Simulation summary

## PtPdNi2 (space group R-3m)
DFT (r2SCAN) results
bulk modulus B: 202 GPa

## Sr2CeIrO6 (space group No. 14), (010) surface, 5.8 Å film
HISS results
remark: doubtful: this k-mesh is coarse for a metal
E_vac − E_VBM: 5.32 eV

## W7Ni6 (space group No. 166), (10-11) surface, 12.2 Å film
r²SCAN+rVV10 results
DOS within ~0.2 eV of EF: 0.931 states/eV per atom

## FeNi2Pt4 (space group Immm)
MS-PBEl results
DOS within ~0.4 eV of EF: 0.879 states/eV per atom
spin polarization near EF: -39.87 %
maximum local spin moment: 3.205 Bohr magnetons

## Pd5SnSi (space group P4/mmm), Al substituting for Si, 1 in 4
r²SCAN+SOC results
remark: doubtful: it includes the strain energy of another functional's geometry
ΔE_sub: 0.26 eV

## AuAsTe (space group No. 62), (110) surface, 8.5 Å film
hybrid DFT (HSE06) results
calculated band gap: 0.00 eV

## MgCd2ZnO4 (space group No. 10), neutral O-site vacancy (next to 3 Cd, 1 Mg and 2 Zn), 32-atom cell
hybrid DFT (HSE06) results
calculated max. energy gap near EF: 1.810 eV
calculated gap between the highest occupied and lowest unoccupied levels: 1.810 eV

## CsAlF4 (cesium tetrafluoroaluminate) (space group No. 189)
DFT (r2SCAN) results
a: 9.468 Å
unit-cell edge length c: 3.716 Å
measured: a = 9.5, c = 3.713 Å (diffraction)